HSE06 run on Be₂CdTe₃ in No. 9 finished: computed band gap = 2.69 eV
r2SCAN+rVV10 run on BiSmCaSrO₆ in No. 7 finished: average volume per atom = 14.4 A^3/atom
r²SCAN run on Sr2SiS4 in P21 finished: magnetic moment = 0.00 μB per atom
r2SCAN+rVV10 run on SnGa₂CdAs₄ in No. 82 finished: computed lowest direct bandgap = 0.20 eV, computed band gap including spin-orbit coupling = 0.10 eV
r2SCAN+rVV10 run on Ba₂Si₅N₈ in No. 31, (101) surface plane (remark: perhaps lowered by a distortion) finished: surface energy γ = 2.00 J m-2
r²SCAN run on ZnLi₂SiO₄ in No. 31, (120) surface plane finished: surface energy γ = 0.78 J m-2
r²SCAN run on LaIr2GaSi in P4/nmm finished: ρ = 11.38 g/cc, energy above the convex hull of competing phases = -36 meV/atom, crystal binding energy relative to isolated atoms = 6.15 eV atom⁻¹, DOS at E_F = 0.62 per eV per atom
r2SCANh run on MnCuO₂ in No. 12 finished: magnetic moment = 0.00 μB per atom
GGA-PBEsol run on Zn₂IrCa₃ in No. 62, (101) surface plane finished: surface energy γ = 0.54 J m-2
r²SCAN run on Zn₃MgSe₄ in No. 121, (102) surface plane finished: r²SCAN adsorption energy E_ads of molecularly adsorbed H₂ = -0.12 eV
r²SCAN run on In₂Sc₃Te₆ in No. 12 finished: magnetic moment = 0.00 μB per atom
r²SCAN run on Ru₃Si in No. 123, Rh as a dilute alloying solute finished: E_sol(Rh) = -0.18 eV, Rh solution enthalpy at saturation = 0.37 eV, ΔV_rel(Rh) = 0.5 Å^3
HSE06 run on IrTi₃Sr₄O₁₂ in No. 83 finished: formation energy = -2.88 eV atom⁻¹
r²SCAN run on Ba₂SiS₄ in No. 11, (10-1) surface plane finished: valence band maximum below the vacuum level = 4.51 eV
r2SCAN+U run on V₄BaO₈ in No. 12 finished: ρ = 4.11 g/cc, energy above the convex hull of competing phases = 93 meV/atom
r2SCANh run on Zn₄Mg₇PbO₁₂ in No. 156 finished: computed band gap = 2.42 eV
r2SCAN+rVV10 run on fcc Ag finished: average volume per atom = 16.9 A^3/atom; vs experiment: volume 16.87 Å³/atom (diffraction)
r²SCAN run on TaCuGa2 in P4/mmm, (111) surface finished: E_vac − E_F = 4.68 eV
RPBE run on GaCuTeS in No. 9, (010) surface plane (remark: relaxed again to a volume 9% larger than its try's) finished: RPBE-calculated carbon adsorption energy ΔE_C* = 4.24 eV
r2SCAN+rVV10 run on ZnAgTh₂Si₂ in No. 25 finished: ρ = 8.88 g/cc, energy above the convex hull of competing phases = 10 meV/atom, crystal binding energy relative to isolated atoms = 5.10 eV atom⁻¹, DOS at E_F = 0.48 per eV per atom
a constant relaxation time in r2SCAN with spin-orbit coupling run on In₂GeSe in No. 122, temperature: 300, doping: 20 finished: thermopower at 300 K for hole doping of 10²⁰ cm⁻³ within the constant scattering time approximation = 185 μV/K
r²SCAN run on MnMgO₃ ilmenite finished: computed lowest direct bandgap = 2.78 eV
r²SCAN run on PdAg₂F₄ in No. 139 finished: ρ = 6.30 g/cc, energy above the convex hull of competing phases = 39 meV/atom, crystal binding energy relative to isolated atoms = 3.16 eV atom⁻¹
HSE06 run on VSi23O48 in C2 finished: computed band gap = 3.01 eV
r²SCAN run on Ag₂Ba in No. 74 finished: formation energy = -0.28 eV atom⁻¹
r²SCAN run on ScCuS₂ in No. 62, (011) surface plane finished: surface energy γ = 0.57 J m-2
r²SCAN run on Lu₁₂Y₁₁MoO₄₈ in No. 8, (010) surface plane finished: surface energy γ = 1.43 J m-2
the study of adsorption in HSE06 (starting from r2SCAN+rVV10's structures) run on AlMg₂AgTe₄ in No. 121, (102) surface plane finished: E_ads(O) from HSE06 = 0.79 eV, E_ads(S) from HSE06 = 0.14 eV, HSE06 adsorption energy difference ΔE_O* − ΔE_S* = 0.64 eV
r2SCAN+rVV10 run on 1T-TiSe2 in P-3m1 finished: bulk modulus K = 37 GPa
r²SCAN run on NiMg₄ in No. 87 finished: shear modulus = 32 GPa, elastic modulus = 79 GPa
r2SCAN+U run on Ni₇Bi₁₆CaO₄₈ in No. 12 (remark: the magnetic order is undecided) finished: maximum atomic magnetic moment μ_max = 1.69 Bohr magnetons, saturation magnetisation μ_0M_s = 0.03 T, absolute spin polarisation at the Fermi level = 74 %, energy gain of the FM state over the most stable alternative spin configuration = -10 meV per magnetic atom
r²SCAN run on K₂AsP₂ in No. 69 finished: separation ΔE between the top valence band and the next lower band at the hole band edge = 1.16 eV